DFT results

* Sr3Fe3Si2SbO14 (P321): vdW-DF2 (remark: not the ground state) largest local spin magnetic moment μ_spin 4.002 μ_B; vs experiment: ordered moment 4.31 μB (for Fe, 1.8 K, neutron powder diffraction)
* S8 V5 (C2/m): LDA (remark: doubtful: the moment doesn't fit the electron count, so bands are partly filled on this k-mesh) largest local spin magnetic moment μ_spin 1.934 μ_B; vs experiment: ordered moment 1.5 μB (for V, neutron diffraction)
* Cu3 N1 (Pm-3m), chromium substitutional on copper, dopant: Cr, 2.08%: HSE06 (remark: doubtful: differences from other cells or methods may come from unequal k-meshes, smearings or other settings) largest local spin magnetic moment μ_spin 3.511 μ_B
* Ba2 Fe1 O6 Ru1 (Fm-3m), iridium substitutional on iron, on 1 of 4 sublattice sites: HSE06 (remark: not the ground state; doubtful) largest local spin magnetic moment μ_spin 4.155 μ_B
* Mg2 Mn1 S6 Sc2(110) (C2/m), 15.7-Å-thick slab: PBEsol largest local spin magnetic moment μ_spin 4.233 μ_B
* Hg1 Mn1 O3 (R-3): PBEsol largest local spin magnetic moment μ_spin 2.399 μ_B
* K1 O3 Ta1 (C2/m), neutral missing oxygen atom (site 2 of 3), calculated in a cell of 30 atoms: r2SCAN (remark: doubtful: differences from other cells or methods may come from unequal k-meshes, smearings or other settings) largest local spin magnetic moment μ_spin 0.433 μ_B
* Ir1 Li2 Na2 O4(001) (C2/m), 18.0-Å-thick slab: HISS largest local spin magnetic moment μ_spin 0.639 μ_B